Simulation summary

Formula & Symmetry & System & Functional & Result & measured \\
\hline
alpha-Sr$_{2}$CrO$_{4}$ & - & - & r2SCAN+U & magnetisation 0.00 T; lead of parallel spins over the best other order -58 meV per magnetic atom & - \\
ζ-Mn$_{2}$N & - & - & r2SCAN & formation energy -0.46 eV/atom & - \\
F5 Li2 V1 & C2/c, No. 15 & - & HSE06 & largest atomic moment 1.52 μB; magnetisation 0.00 T; lead of parallel spins over the best other order -1 meV per magnetic atom & - \\
low-cristobalite GaPO$_{4}$ & - & - & HSE06 & calculated least direct gap 6.63 eV & GaPO4 (P3121): band gap = 7.1 eV \\
Sr3AsP2 & P-62m & - & AFQMC on the volume (with the RPA's size correction) & bulk modulus by AFQMC 42.1 GPa; volume by AFQMC 29.10 Å³ per atom; correction by AFQMC to the volume 0.3 % & - \\
Ag1 Al1 Fe2 Te4 & I$\bar{4}$2m, No. 121 & - & r2SCAN+rVV10 & shear modulus 15 GPa; Young's modulus 41 GPa & - \\
Ba1 Cr1 N2 & Cmce, No. 64 & (010) surface plane & r2SCAN & work function 2.03 eV & - \\
Hf1 Ni5 & F$\bar{4}$3m, No. 216 & - & OFR2 & formation energy -0.34 eV/atom & - \\
Ca1 Cu2 O7 Sr2 Tl1 & P4/mmm, No. 123 & (112) surface plane & r2SCAN & work function 4.14 eV & - \\
MoSi2-type Ti$_{2}$Zn & - & - & r2SCAN & formation energy -0.18 eV/atom & - \\
half-Heusler ScRhTe & - & - & HSE06 & calculated least direct gap 0.99 eV & - \\
RaCd2P2 & P-3m1 & - & r2SCAN+rVV10 & bulk modulus 57 GPa & - \\
painite (CaAl$_{9}$ZrO$_{15}$(BO$_{3}$)) & - & - & r2SCAN & formation energy -3.33 eV/atom & - \\
chalcopyrite ZnSiAs$_{2}$ & - & (110) surface plane & r2SCAN+rVV10 & surface energy 0.91 J/m2 & - \\
Mn2Co3Si & Cmmm & - & PBEsol+DMFT at 600 K with a fixed double counting & magnetic ions' share of the states at the poorer edge of the gap by DMFT, taken as 0 if there is no gap or a wide band sets it 0.00 %; mean lasting moment of the Mn atoms by DMFT 3.36 μB & - \\
AuSc3O6 & P-1 & - & r2SCAN & volume 11.5 Å³/atom & - \\